Band gap, by material and method

HfMo2 (P63/mmc): calculated: r2SCAN meta-GGA 0.00 eV | experiment: 0 eV (hP24 (Ni2Mn type), a metal, no gap)
Fe3Si (Fm-3m): calculated: SCAN+rVV10 0.00 eV; PW91 0.00 eV; r2SCAN meta-GGA 0.00 eV; rVV10 0.00 eV; DFT (PBE) 0.00 eV; DFT (PBEsol) 0.00 eV; vdW-DF2 0.00 eV; HSE06 hybrid DFT 0.00 eV | experiment: 0 eV (metallic, no gap)
Heusler Ni2ZrGa (Fm-3m): calculated: DFT-LDA 0.00 eV; DFT (PBE) 0.00 eV; r2SCAN+SOC 0.00 eV; WC 0.00 eV; MGGAC 0.00 eV; r2SCAN meta-GGA 0.00 eV; MS-PBEl 0.00 eV; HSE06 hybrid DFT 0.00 eV | experiment: 0 eV (a metal, no gap)
UO2 (Fm-3m): calculated: HLE17, on the r2SCAN+U structure 0.47 eV; DFT-LDA 0.00 eV; r2SCAN+U 1.21 eV; HSE06 hybrid DFT 2.44 eV; r2SCAN meta-GGA 0.41 eV; DFT (PBEsol) 0.00 eV; PBE0 3.25 eV; BLYP 0.00 eV | experiment: 2.3 eV; 2.0 eV (fluorite); 2.1 eV; 1.87 eV (approximate value)
rhombohedral PuGa3: calculated: r2SCAN meta-GGA 0.00 eV | experiment: 0 eV (rhombohedral, a metal, no gap)
BaIn2Sb4 (Pnma): calculated: G0W0 with spin-orbit coupling 0.53 eV; HSE06 hybrid DFT 0.56 eV; r2SCAN meta-GGA 0.40 eV; GW (G₀W₀@HSE06) 0.61 eV; r2SCANh 0.72 eV; r2SCAN+rVV10 0.40 eV | experiment: 0.1 eV (approximate)
CsBaAsS4 (Pnma): calculated: HSE06 hybrid DFT 2.75 eV; r2SCAN meta-GGA 2.12 eV; r2SCAN+rVV10 1.98 eV | experiment: 2.91 eV (orthorhombic, TlEuPS4 type, powder, 300 K, UV-vis diffuse reflectance)
NiAs-type NiBi: calculated: DFT-LDA 0.00 eV; AM05 0.00 eV; r2SCAN meta-GGA 0.00 eV; PW91 0.00 eV; optB88-vdW 0.00 eV; DFT (PBEsol) 0.00 eV; DFT (PBE) 0.00 eV; WC 0.00 eV | experiment: 0 eV (B8_1, a metal, no gap)
alpha-MnTe: calculated: DFT-LDA 0.00 eV; DFT (PBE) 0.00 eV; RPBE 0.21 eV; GW (G₀W₀@r2SCAN) 1.25 eV; r2SCAN+U 1.09 eV; r2SCAN meta-GGA 0.83 eV; HSE06 hybrid DFT 1.34 eV; PBEsol with ACBN0's U's 1.24 eV | experiment: 1.3 eV (optical gap, NiAs type, approximate value); 1.25 eV (optical gap, hexagonal, 300 K, optical absorption and reflection); 1.35 eV (optical gap, hexagonal, 80 K, optical absorption); 1.27 eV (NiAs type)
BaPd2As2 (P4/mmm): calculated: DFT-LDA 0.00 eV; LDA (VWN) 0.00 eV; DFT (PBE) 0.00 eV; HSE06 hybrid DFT 0.00 eV; DFT (PBEsol) 0.00 eV; vdW-DF2 0.00 eV; r2SCAN meta-GGA 0.00 eV; revPBE 0.00 eV | experiment: 0 eV (a metal, no gap)
TmFe2Ge2 (I4/mmm): calculated: DFT (PBE) 0.00 eV; DFT (PBEsol) 0.00 eV | experiment: 0 eV (metallic, no gap)
LaBS3 (Pna21): calculated: r2SCAN+rVV10 2.74 eV; r2SCAN meta-GGA 2.78 eV; DFT (PBE) 2.12 eV; HSE06 hybrid DFT 3.47 eV; HSEsol 3.35 eV; an optimally tuned hybrid with spin-orbit coupling 3.97 eV | experiment: 3.18 eV; 2.9 eV (powder, diffuse reflectance)